First-principles data

WSiC2 (P3m1, No. 156) (under biaxial strain of +0.75% in the (0001) plane) was studied in LDA (VWN), where its density of electronic states g(E) within roughly 0.2 eV on either side of the Fermi level equals 0.259 states/eV per atom and its average Fermi velocity equals 4.634 10⁵ m/s.
Within PBE, NaCl-type hafnium carbide is found to have a density of electronic states g(E) within roughly 0.2 eV on either side of the Fermi level of 0.140 states/eV per atom.
Within PBEsol, AuCo (R-3m, No. 166) is found to have a density of electronic states g(E) within roughly 0.2 eV on either side of the Fermi level of 1.268 states/eV per atom, an average Fermi velocity of 3.089 10⁵ m/s, an electron spin polarization in an energy window around EF of -77.40 % and a largest atomic spin magnetic moment of 1.767 Bohr magnetons.
Within PBEsol, Ni2PtCo3Fe2 (Pmmm, No. 47) (under biaxial strain of -3% in the (001) plane) is found to have a density of electronic states g(E) within roughly 0.2 eV on either side of the Fermi level of 0.858 states/eV per atom, an electron spin polarization in an energy window around EF of -52.62 %, a largest atomic spin magnetic moment of 2.675 Bohr magnetons, a strain energy per atom of 18.98 meV per atom and an average of the two in-plane principal stresses (tension taken as positive) of -9.316 GPa.
Within RPBE, HfSi2CGe2 (Cm, No. 8) (remark: doubtful) is found to have a density of electronic states g(E) within roughly 0.2 eV on either side of the Fermi level of 0.345 states/eV per atom.
Within PBEsol, beta-ZnNi (Pm-3m, No. 221) is found to have a density of electronic states g(E) within roughly 0.2 eV on either side of the Fermi level of 0.579 states/eV per atom, an average Fermi velocity of 4.819 10⁵ m/s, a C12 of 177.2 GPa and a C44 of 125.2 GPa.
GaIn4AsSb4 (R-3m, No. 166) (under an applied pressure of 1 GPa) was studied in r²SCAN, where its density of electronic states g(E) within roughly 0.2 eV on either side of the Fermi level equals 0.574 states/eV per atom.
ordered Zr0.2Hf0.8N (R-3m, No. 166) was studied in PBE, where its density of electronic states g(E) within roughly 0.2 eV on either side of the Fermi level equals 0.314 states/eV per atom.
ordered Hf0.6Zr0.4N (R-3m, No. 166) was studied in PBEsol, where its density of electronic states g(E) within roughly 0.2 eV on either side of the Fermi level equals 0.317 states/eV per atom.
Within PBE, Ga2InNAs2 (P3m1, No. 156) is found to have a density of electronic states g(E) within roughly 0.2 eV on either side of the Fermi level of 0.141 states/eV per atom.
Within PBEsol, TaHfSi (Amm2, No. 38) is found to have a density of electronic states g(E) within roughly 0.2 eV on either side of the Fermi level of 0.702 states/eV per atom.
Mn2Fe5 (R-3m) was studied in LDA (remark: doubtful), where its density of electronic states g(E) within roughly 0.2 eV on either side of the Fermi level equals 1.720 states/eV per atom.
NbSeTe (P63mc, No. 186) was studied in LDA (VWN), where its density of electronic states g(E) within roughly 0.2 eV on either side of the Fermi level equals 1.018 states/eV per atom.
Within LDA, SiGe (P63/mmc) (remark: doubtful) is found to have a density of electronic states g(E) within roughly 0.2 eV on either side of the Fermi level of 0.343 states/eV per atom.
CaZrPd4P4 (C2/m) (-1% biaxial strain in the (100) plane) was studied in r²SCAN, where its density of electronic states g(E) within roughly 0.2 eV on either side of the Fermi level equals 0.311 states/eV per atom, its strain energy per atom equals 1.384 meV per atom and its average of the two in-plane principal stresses (tension taken as positive) equals -1.313 GPa.
Within revTPSS, NiAs-type CrSb (P63/mmc) is found to have a density of electronic states g(E) within roughly 0.2 eV on either side of the Fermi level of 0.527 states/eV per atom, an average Fermi velocity of 4.883 10⁵ m/s, an electron spin polarization in an energy window around EF of 29.83 % and a largest atomic spin magnetic moment of 2.784 Bohr magnetons. When it is measured, the ordered moment is 2.7 μB (for Cr, 298 K, neutron diffraction).
Within vdW-DF-cx, Fe4Ru (Fmmm, No. 69) (+5.4% [001]/[100] shear strain) is found to have a density of electronic states g(E) within roughly 0.2 eV on either side of the Fermi level of 0.954 states/eV per atom, an electron spin polarization in an energy window around EF of 15.33 % and a largest atomic spin magnetic moment of 2.401 Bohr magnetons.
Within PBEsol, Nb3TaC3 (R3m, No. 160) (under biaxial strain of +1% in the (0001) plane) is found to have a density of electronic states g(E) within roughly 0.2 eV on either side of the Fermi level of 0.376 states/eV per atom.
Within r²SCAN, copper(II) selenide (CuSe) (P42/mmc, No. 131) is found to have a density of electronic states g(E) within roughly 0.2 eV on either side of the Fermi level of 0.359 states/eV per atom and an average Fermi velocity of 7.214 10⁵ m/s.
Within PBE, Sn3Si5 (R3m) (remark: doubtful) is found to have a density of electronic states g(E) within roughly 0.2 eV on either side of the Fermi level of 0.030 states/eV per atom.
Cu2ReMoO6 (R-3) was studied in PBE+U, where its density of electronic states g(E) within roughly 0.2 eV on either side of the Fermi level equals 0.546 states/eV per atom.
Within LDA, PtAuCuAl (Pmmm) (at 9 GPa) is found to have a density of electronic states g(E) within roughly 0.2 eV on either side of the Fermi level of 0.352 states/eV per atom.
Na2F (P-3m1, No. 164) was studied in PBE, where its density of electronic states g(E) within roughly 0.2 eV on either side of the Fermi level equals 0.159 states/eV per atom and its average Fermi velocity equals 8.220 10⁵ m/s.
ordered In0.5Al0.5Bi (R-3m, No. 166) was studied in r²SCAN, where its density of electronic states g(E) within roughly 0.2 eV on either side of the Fermi level equals 0.573 states/eV per atom and its average Fermi velocity equals 8.590 10⁵ m/s.
Within PBEsol, MgNiZn (Imma) (at 12 GPa) is found to have a density of electronic states g(E) within roughly 0.2 eV on either side of the Fermi level of 0.407 states/eV per atom.
Within WC, CdAl2CGe (P3m1) (on the lattice of MgAl2CGe) is found to have a density of electronic states g(E) within roughly 0.2 eV on either side of the Fermi level of 0.216 states/eV per atom.
WMoN2 (Pmm2) (+1.5% uniaxial strain along [100], other dimensions held) was studied in vdW-DF-cx, where its density of electronic states g(E) within roughly 0.2 eV on either side of the Fermi level equals 0.531 states/eV per atom, its average Fermi velocity equals 5.401 10⁵ m/s, its strain energy per atom equals 4.689 meV per atom and its uniaxial stress (+ tensile, − compressive) equals 9.342 GPa.
Within revTPSS, HfTiCN (R3m, No. 160) is found to have a density of electronic states g(E) within roughly 0.2 eV on either side of the Fermi level of 0.301 states/eV per atom and an average Fermi velocity of 6.662 10⁵ m/s.
Co (Fm-3m) was studied in PBE, where its density of electronic states g(E) within roughly 0.2 eV on either side of the Fermi level equals 1.146 states/eV per atom, its average Fermi velocity equals 3.834 10⁵ m/s, its electron spin polarization in an energy window around EF equals -73.63 %, its modulus of rigidity (Hill average) equals 100.2 GPa, its modulus of elasticity (Hill average) equals 261.6 GPa and its C11 equals 302.1 GPa. As measured, it has a Young's modulus of 199.7 GPa (β (fcc), 298 K) and a C11 of 225 GPa (298 K). As measured, Co (P63/mmc) has a shear modulus of 76.8 GPa (single crystal, Voigt-Reuss average of measured single-crystal constants).
Within r²SCAN, Ni3Pt3FeMn (P-4m2, No. 115) is found to have a density of electronic states g(E) within roughly 0.2 eV on either side of the Fermi level of 0.423 states/eV per atom, an electron spin polarization in an energy window around EF of -32.14 % and a largest atomic spin magnetic moment of 3.952 Bohr magnetons.
In3NiPd (P3m1, No. 156) (uniaxial strain ∥ [11-20]: +1.5%, transverse dimensions constant) was studied in WC, where its density of electronic states g(E) within roughly 0.2 eV on either side of the Fermi level equals 0.315 states/eV per atom.
Within PBE+rVV10L, Ga2PdLa (Cmmm, No. 65) (uniaxial strain ε = -2% along [001]) is found to have a density of electronic states g(E) within roughly 0.2 eV on either side of the Fermi level of 0.648 states/eV per atom.